Calculated properties

Within DFT (PBEsol), polar o-HfO2 with 6.25% of the cations replaced by Ce (film orientation (111), 0% biaxial strain, Hf30Ce2O64 simulation cell, one quasi-random structure) (remark: not checked against measurements) is found to have an a-axis lattice parameter of 5.244 angstrom, a b of 5.050 angstrom and a lattice constant c of 5.074 angstrom.
Hf0.5Zr0.5O2:Ga (Pca2₁, 12.5% cation-site substitution, 3.12% of O sites vacant for charge balance) (film orientation (001), +2% biaxial strain, Hf14Zr14Ga4O62 simulation cell, one quasi-random structure) was studied in r2SCAN+rVV10 (remark: not checked against measurements; the polar phase is strongly distorted), where its a-axis lattice parameter equals 5.356 angstrom, its b equals 5.115 angstrom and its lattice constant c equals 5.005 angstrom.
ZrO2:Mg (Pca2₁, 3.12% cation-site substitution, 1.56% of O sites vacant for charge balance) (film orientation (001), -3% biaxial strain, Zr31MgO63 simulation cell, one quasi-random structure) was studied in DFT-LDA (remark: not checked against measurements), where its a-axis lattice parameter equals 5.047 angstrom, its b equals 4.864 angstrom and its lattice constant c equals 5.154 angstrom.
Within HSE06 hybrid DFT, polar orthorhombic (Pca21) ZrO2 with Y on 3.12% of the cation sites, Sc on 3.12% of the cation sites and compensating vacancies on 1.56% of the O sites (stress-free, one quasi-random Zr30YScO63 cell) (remark: not checked against measurements) is found to have an a-axis lattice parameter of 5.268 angstrom, a b of 5.067 angstrom and a lattice constant c of 5.103 angstrom.
Within r2SCAN+rVV10, Sr/Sn co-substituted wurtzite GaN with cation-site fractions of 4.17% Sr and 4.17% Sn (stress-free, Ga44Sr2Sn2N48 SQS supercell, one configuration) (remark: not checked against measurements) is found to have an a-axis lattice parameter of 3.222 angstrom and a lattice constant c of 5.232 angstrom.
Within DFT (PBEsol), h-BN-like bulk Al0.67Sc0.33N (layers kept flat) with 12.5% of the cations replaced by Zn and 4.17% of the N atoms removed for charge compensation (stress-free, Al26Sc16Zn6N46 SQS supercell, one configuration) (remark: not checked against measurements) is found to have an a-axis lattice parameter of 3.468 angstrom and a lattice constant c of 4.280 angstrom.
Within DFT (PBEsol), tetragonal MoSi2 (molybdenum silicide) in #139 (crystal structure: C11b) is found to have an a-axis length of 3.192 angstrom and a lattice parameter c of 7.824 angstrom. In the lab, MoSi2 (I4/mmm) shows a = 3.19, c = 7.83 Å (C11b).
rock salt-type AlN:Zn,Zr (12.5% Zn, 12.5% Zr, relative to all cations) (stress-free, Al36Zn6Zr6N48 SQS supercell, one configuration) was studied in r2SCAN meta-GGA (remark: not checked against measurements), where its a-axis lattice parameter equals 4.176 angstrom.
wz-AlN with a cation-site Er concentration of 4.17% (stress-free, Al46Er2N48 SQS supercell, one configuration) was studied in DFT-LDA (remark: not checked against measurements), where its a-axis lattice parameter equals 3.115 angstrom and its lattice constant c equals 4.969 angstrom.
Within r2SCAN meta-GGA, Mg/Si co-substituted wurtzite AlN with cation-site fractions of 16.7% Mg and 16.7% Si (film orientation (0001), 0% biaxial strain, Al32Mg8Si8N48 simulation cell, one quasi-random structure) (remark: not checked against measurements) is found to have an a-axis lattice parameter of 3.120 angstrom and a lattice constant c of 4.990 angstrom.
Within DFT (PBEsol), Hf-substituted anatase TiO2 (1 Hf on Ti sites per 8 formula units) ((001) film, -2% epitaxial strain, P-42m phase, ideal anatase axes, a ≤ b) (remark: not checked against measurements; its symmetry isn't settled) is found to have a cell length a of 3.719 angstrom, a lattice constant b of 3.719 angstrom, a lattice parameter c of 10.014 angstrom and a V/f.u. of 34.62 Å^3.
perovskite-structured LaAlO3 ((110)-oriented film under 0% biaxial strain, space group C2/c, pseudocubic setting with a ≤ b) was studied in DFT-LDA (remark: not checked against measurements; its symmetry isn't settled), where its cell length a equals 3.746 angstrom, its lattice constant b equals 3.746 angstrom, its lattice parameter c equals 3.748 angstrom, its V/f.u. equals 52.60 Å^3, its mean metal–anion–metal bridging angle between octahedra equals 169.5 degrees and its largest deviation of α, β or γ from 90° equals 0.2 degrees.
Within DFT-LDA, Hf0.5Zr0.5O2:Gd (Pca2₁, 12.5% cation-site substitution, 3.12% of O sites vacant for charge balance) (film orientation (001), 0% biaxial strain, Hf14Zr14Gd4O62 simulation cell, one quasi-random structure) (remark: not checked against measurements) is found to have an a-axis lattice parameter of 5.206 angstrom, a b of 5.044 angstrom and a lattice constant c of 5.088 angstrom.
Within r2SCAN meta-GGA, rock salt Al0.75Sc0.25N with Y on 2.08% of the cation sites (stress-free, one quasi-random Al35Sc12YN48 cell) (remark: not checked against measurements) is found to have an a-axis lattice parameter of 4.199 angstrom.
Within RPBE, cubic intermetallic MgIn3 in #221 is found to have an a-axis length of 4.730 angstrom. When it is measured, a = 4.6 Å (L1_2 (AuCu3 type)).
Within r2SCAN+rVV10, planar-constrained hexagonal h-GaN with 16.7% of the cations replaced by Mg and 16.7% by Ti (stress-free, Ga32Mg8Ti8N48 SQS supercell, one configuration) (remark: not checked against measurements) is found to have an a-axis lattice parameter of 3.381 angstrom and a lattice constant c of 4.504 angstrom.
Within r2SCAN meta-GGA, hexagonal SrGaGe (strontium gallium germanide) in #194 is found to have an a-axis length of 4.250 angstrom and a lattice parameter c of 19.111 angstrom.
anatase TiO2 co-doped with 2 Sc substituting for Ti and 2 interstitial H per 8 formula units (most stable configuration found, cell and ions fully relaxed, P-1 symmetry, ideal anatase axes (a ≤ b)) was studied in DFT-LDA (remark: not checked against measurements), where its cell length a equals 3.768 angstrom, its lattice constant b equals 3.781 angstrom, its lattice parameter c equals 9.718 angstrom, its V/f.u. equals 34.60 Å^3 and its largest deviation of α, β or γ from 90° equals 1.1 degrees.
Zn/Ta co-substituted wurtzite GaN with cation-site fractions of 4.17% Zn and 2.08% Ta (stress-free, Ga45Zn2TaN48 SQS supercell, one configuration) was studied in DFT (PBEsol) (remark: not checked against measurements), where its a-axis lattice parameter equals 3.192 angstrom and its lattice constant c equals 5.194 angstrom.
Within r2SCAN meta-GGA, Mg/Si co-substituted wurtzite AlN with cation-site fractions of 8.33% Mg and 8.33% Si (film orientation (0001), +2% biaxial strain, Al40Mg4Si4N48 simulation cell, one quasi-random structure) (remark: not checked against measurements) is found to have an a-axis lattice parameter of 3.175 angstrom and a lattice constant c of 4.930 angstrom.
polar o-phase HfO2 (Pca2_1) doped with Y on 6.25% of cation sites, with 1.56% of the O sites vacant for charge compensation and a further 1.56% vacant uncompensated (stress-free, Hf30Y2O62 SQS supercell, one configuration) was studied in DFT-LDA (remark: not checked against measurements), where its a-axis lattice parameter equals 5.190 angstrom, its b equals 4.988 angstrom and its lattice constant c equals 5.019 angstrom.
Within DFT-LDA, Mg-doped rocksalt Al0.75Sc0.25N with 6.25% cation substitution and charge-compensating vacancies on 2.08% of the nitrogen sites (stress-free, Al33Sc12Mg3N47 SQS supercell, one configuration) (remark: not checked against measurements) is found to have an a-axis lattice parameter of 4.157 angstrom.
Within r2SCAN+rVV10, wurtzite AlN with In on 16.7% of the cation sites, with the dopants filling adjacent basal planes in turn (stress-free, Al40In8N48 cell) (remark: not checked against measurements) is found to have an a-axis lattice parameter of 3.169 angstrom and a lattice constant c of 5.130 angstrom.
Within r2SCAN meta-GGA, cubic intermetallic YPd2Sn in #225 (remark: the lattice has imaginary phonons at 295 K in one or more functionals) is found to have an a-axis length of 6.752 angstrom. When it is measured, a = 6.716 Å (polycrystal, powder X-ray diffraction).
rock salt-type GaN:Ca,Hf (16.7% Ca, 16.7% Hf, relative to all cations) (stress-free, Ga32Ca8Hf8N48 SQS supercell, one configuration) was studied in DFT-LDA (remark: not checked against measurements), where its a-axis lattice parameter equals 4.462 angstrom.
Within r2SCAN meta-GGA, tetragonal intermetallic SrCd2Ga2 in #139 is found to have an a-axis length of 4.532 angstrom and a lattice parameter c of 11.387 angstrom.
wurtzite-type Al0.67Sc0.33N doped with zinc on 2.08% of the cation sites and oxygen on 2.08% of the anion sites (stress-free, Al31Sc16ZnN47O SQS supercell, one configuration) was studied in HSE06 hybrid DFT (remark: not checked against measurements), where its a-axis lattice parameter equals 3.269 angstrom and its lattice constant c equals 4.979 angstrom.
Al0.75Sc0.25N:In (2.08 cat%), layered hexagonal structure with the layers fixed flat (stress-free, Al35Sc12InN48 SQS supercell, one configuration) was studied in r2SCAN meta-GGA (remark: not checked against measurements), where its a-axis lattice parameter equals 3.407 angstrom and its lattice constant c equals 4.274 angstrom.
anatase TiO2:Sr,Ta (1 Sr and 2 Ta at Ti sites, 16-formula-unit cell) (lowest in energy of the arrangements tried, cell shape and volume relaxed, space group C2, parent anatase cell axes with a ≤ b) was studied in DFT-LDA (remark: not checked against measurements), where its cell length a equals 3.759 angstrom, its lattice constant b equals 3.759 angstrom, its lattice parameter c equals 10.040 angstrom, its V/f.u. equals 35.46 Å^3 and its largest deviation of α, β or γ from 90° equals 0.4 degrees.
Within DFT (PBEsol), planar-constrained hexagonal h-AlN with 33.3% of the cations replaced by Ca and 16.7% by Ta (stress-free, Al24Ca16Ta8N48 SQS supercell, one configuration) (remark: not checked against measurements) is found to have an a-axis lattice parameter of 3.641 angstrom and a lattice constant c of 4.359 angstrom.
HfO2:Cd (Pca2₁, 3.12% cation-site substitution, 1.56% of O sites vacant for charge balance) (stress-free, Hf31CdO63 SQS supercell, one configuration) was studied in HSE06 hybrid DFT (remark: not checked against measurements), where its a-axis lattice parameter equals 5.247 angstrom, its b equals 5.036 angstrom and its lattice constant c equals 5.080 angstrom.
Within DFT-LDA, layered hexagonal (held flat) GaN with Y on 16.7% of the cation sites (clamped to the wurtzite phase's (0001) plane at -3% biaxial strain, one quasi-random Ga40Y8N48 cell) (remark: not checked against measurements) is found to have an a-axis lattice parameter of 3.159 angstrom and a lattice constant c of 5.712 angstrom.